DFT results

Ba$_2$Bi$_2$O$_5$ in Ima2 by r²SCAN => volume 19.7 Å³/atom
URhGa5 in P4/mmm, +0.8% uniaxial strain along [100] by r²SCAN (remark: without LO-TO splitting) => highest zone-center phonon frequency 253 cm-1
Ni$_2$GeS$_4$ in Fd$\bar{3}$m by r²SCAN (remark: doubtful) => shear modulus (Hill average) 17.68 GPa, Young's modulus (Hill average) 50.01 GPa, Poisson's ratio (Hill average) 0.414
rock salt scandium nitride in Fm$\bar{3}$m by PBEsol (remark: without LO-TO splitting) => highest zone-center phonon frequency 304 cm-1; vs lab value: ScN (Fm-3m): highest zone-centre phonon = 340.7 cm⁻¹ (film, spectroscopic ellipsometry)
CdZnO2 in I-42d by r²SCAN => volume 14.0 Å³/atom
Pd$_6$AgAuZn$_4$ in I4/mmm by HSE06 => density of states within about 0.4 eV of the Fermi level 0.188 states/eV per atom
InSbF$_6$ in R$\bar{3}$ by SevenNet-l3i5 (machine-learned potential) => shear modulus (Hill average) 5.71 GPa, Young's modulus (Hill average) 15.11 GPa, elastic constant C11 23.15 GPa, elastic constant C12 12.27 GPa, elastic constant C13 7.73 GPa, elastic constant C33 26.94 GPa
CrAg$_7$ in I4/mmm by r²SCAN (remark: not the ground state) => calculated band gap 0.00 eV
MnRuRhGe in F$\bar{4}$3m by r²SCAN => volume 13.6 Å³/atom
Li2Ge2Te3 in C2/m by PET-MAD-S 1.6 (machine-learned potential) => volume 28.9 Å³/atom
AgSnGe2Te4 in P2/m, -0.75% uniaxial strain along [010] by r²SCAN => lattice constant a 7.368 Å, lattice constant b 4.206 Å, lattice constant c 7.399 Å, density 6.758 g/cm³, mean distance to the nearest neighbour 2.973 Å, shortest distance from Te to its first shell of neighbours 2.939 Å
Ca2CuWO6 in C2/m, on the lattice of Sr2CuWO6 by HSE06 => net magnetic moment 0.10 μB/atom
Cs$_2$HfCl$_4$Br$_2$ in C2/m by r²SCAN => volume 32.8 Å³/atom
InMn4NiSe8 in F-43m by r²SCAN (remark: doubtful) => formation energy -0.71 eV/atom
Mg$_3$Cd$_3$S$_4$Se$_2$ in P3m1, on the lattice of Mg3Zn3S4Se2 by r²SCAN0 => calculated smallest direct gap 3.703 eV
Ba$_2$Pt$_3$CuSn$_4$ in P$\bar{4}$m2 by PBEsol => lowest optical phonon at the zone centre (negative if imaginary) -43.41 cm⁻¹
PICl$_6$ in P$\bar{4}$2$_1$m by r²SCAN+D3(BJ) (remark: doubtful) => hole mass (harmonic mean over directions) 5.893 m_e
Ta3ReS8 in P-6m2, #187, (0001) plane strained biaxially by +3% by LAK => density of states within about 0.4 eV of the Fermi level 0.574 states/eV per atom
LiHg$_2$AlSe$_4$ in I$\bar{4}$ by PBEsol => lowest optical phonon at the zone centre (negative if imaginary) 29.09 cm⁻¹
MnNi$_6$ in C2/m by HSE06 (remark: doubtful: it includes the strain energy of another functional's geometry) => formation energy -0.06 eV/atom
NaInBiH in P6$_3$mc by PET-MAD-S 1.6 (machine-learned potential) => lowest optical phonon at the zone centre (negative if imaginary) 27.71 cm⁻¹
BeCdSe$_2$ in I$\bar{4}$2d by LDA => volume 21.0 Å³/atom
ZnCl2, sheet, -0.75% biaxial strain in its plane by HSEsol => electron affinity 2.48 eV
BaSrHfS$_4$ in Cmmm by r²SCAN+SOC => volume 26.7 Å³/atom